Calculations on orthorhombic Cr2S3 in Pbcn, No. 60 with r2SCAN yield a volume per atom of 16.6 Å³/atom.
Calculations on orthorhombic CsRuSe2 in Fddd, No. 70 with r2SCAN yield a volume per atom of 32.5 Å³/atom.
Calculations on triclinic BrCl7O2 in P1, No. 1 with rev-vdW-DF2 yield a volume per atom of 25.8 Å³/atom.
Calculations on cubic BCs2F6Tl in Fm-3m, No. 225 with r2SCAN yield a volume per atom of 16.8 Å³/atom.
With r2SCAN, we obtain for rhombohedral KO2Tl in R-3m, No. 166 a volume per atom of 15.7 Å³/atom.
With r2SCAN, we obtain for Ra9Pr4W11O48 in P-4 a volume per atom of 16.9 Å³/atom.
Calculations on cubic BaLaMgO6Ru in F-43m, No. 216 with r2SCAN yield a volume per atom of 12.6 Å³/atom.
With r2SCAN+D3, we obtain for orthorhombic FNTi in Pmmn, No. 59 a volume per atom of 11.3 Å³/atom.
Calculations on tetragonal Al4Co2Ni in P4/mmm, No. 123 with r2SCAN yield a volume per atom of 12.9 Å³/atom.
Calculations on triclinic GeLiO4Sb in P1, No. 1 with r2SCAN+U yield a volume per atom of 14.3 Å³/atom.
With PBE, we obtain for orthorhombic CrS in Pbcm, No. 57 a volume per atom of 15.2 Å³/atom. In the lab, CrS (P63/mmc) shows a volume of 14.81 Å³/atom (diffraction).
Calculations on tetragonal Co4Mn2SbSn in I4_1/amd, No. 141 with PBE yield a volume per atom of 13.5 Å³/atom.
Calculations on tetragonal C7Ca3Sc2 in I4/mmm, No. 139 with r2SCAN yield a volume per atom of 14.2 Å³/atom.
With HSE06, we obtain for monoclinic O2V in P2_1/c, No. 14 a volume per atom of 11.0 Å³/atom. In experiments on it, the volume is 9.79 Å³/atom (diffraction).
Calculations on tetragonal Ca2H4Ru in I4/mmm, No. 139 with r2SCANh yield a volume per atom of 12.9 Å³/atom.
Calculations on half-Heusler HfPtSn (spin-unpolarized) with r2SCAN yield a volume per atom of 21.3 Å³/atom. As measured, HfPtSn (F-43m) has a volume of 20.94 Å³/atom (diffraction).